Simulation summary

PBE predicts that TaWMo(100) surface (Fmm2) (t_film = 8.0 Å) has a work function of 4.06 eV.
r²SCAN+rVV10 gives a neutral Pt-on-Sb antisite defect in geversite (platinum diantimonide) (Sb-rich limit, 24-atom supercell) (remark: doubtful: it includes the strain energy of another functional's geometry) a formation energy of 3.44 eV.
PET-OMat-S+D3(BJ) (machine-learned potential) predicts that a substitutional P impurity at the Se site (site 2 of 3) in BiSb3Se3Te3 (Cm) (site fraction 1/9) has a ΔE_sub of 0.94 eV.
HSE06@PBE predicts that CaPbF4 (P21/m) has a calculated E_gap of 6.23 eV.
WC predicts that MgCu2 Laves phase has a mean atomic volume of 14.0 Å3/atom. Experiment gives it a volume of 14.42 Å³/atom (diffraction).
PBEsol gives neutral Li at an interstitial site in rock-salt cadmium sulfide (Cd-rich limit, 32-atom supercell) (remark: doubtful) a formation energy of -0.67 eV.
PET-OMat-S (machine-learned potential) gives the (111) face of palladium diselenide (PdSe2) (Pa-3) (t_film = 10.9 Å) a γ_surf of 0.59 J/m².
r²SCAN gives a nanosheet of SnBiInTe4 (R3m) (2-layer slab) (remark: doubtful) an electron affinity of 4.49 eV.
SevenNet-0 (machine-learned potential) gives SnPtS4 (Imma) a lowest q = 0 optical phonon frequency ν_opt (minus sign if imaginary) of 39.91 cm^-1.
rev-vdW-DF2 predicts that a neutral S interstitial in GeSSe (P3m1) (24-atom cell) (remark: doubtful) has a density of states N(E) averaged over approximately EF ± 0.4 eV of 0.253 states/eV per atom.
PBE predicts that GaInO3(0001) surface (R-3) (t_film = 18.8 Å) (remark: doubtful: it includes the strain energy of another functional's geometry) has a γ_surf of 1.09 J/m².
MEAM (force field) gives FeCoNi2 (P4mm) a VRH shear modulus G of 74.17 GPa, a Hill-averaged Young's modulus of 197.1 GPa, an elastic constant C11 of 348.4 GPa, an elastic constant C12 of 82.88 GPa, an elastic constant C13 of 147.3 GPa and an elastic constant C33 of 274.8 GPa.
LDA gives rutile vanadium dioxide(100) surface (t_film = 6.8 Å) (remark: doubtful) a closest atom–atom distance of 1.737 Å.
PBEsol gives VW2Si6(001) surface (Immm) (t_film = 9.5 Å) a work function of 4.91 eV.
r²SCAN gives a neutral Co vacancy in CrCo3Si4 (R3) (32-atom cell) (remark: doubtful) a net spin magnetization integrated over the cell of 10.22 μB.
LDA predicts that SrSc2HfGe2(100) surface (I4mm) (t_film = 8.5 Å) (remark: doubtful: it includes the strain energy of another functional's geometry) has a γ_surf of 1.00 J/m².